Compound	Symmetry	System	Theory	Result	experiment
FePO4	C2221	-	r2SCAN+U	E_form -2.2 eV/atom	FePO4 (phase not stated): formation enthalpy = -299.6 kcal/mol, or -2.165 eV/atom (298 K)
MgMn2Sb2	P-3m1	-	HSE06	computed band gap Eg 1.0 eV	-
Mn2GeO5	C2/c	-	r2SCAN+U+rVV10	E_form -1.9 eV/atom	-
VSb2	Pnnm	double counting: fixed, kelvin: 600	PBEsol+DMFT at 600 K with a fixed double counting	minimum of the magnetic-ion character at the VBM and at the CBM (DMFT, 0 if gapless or if the gap is set by a wide band) 0.0 %	-
La4SbSe3	Pm-3m	-	GGA-PBE	computed band gap Eg 0.0 eV	-
CuInSnS4	Imma	-	HSE06	computed min. direct gap 1.50 eV	CuInSnS4 (I-4): band gap = 1.4 eV (nanostructure, UV-vis absorption)
VGa	I41/amd	-	r²SCAN	E_form -0.2 eV/atom	-
MnFe3	P4/mmm	-	r²SCAN	density 7.60 g/cc; E_coh per atom 4.23 eV/atom; N(EF) 0.642 per eV per atom	-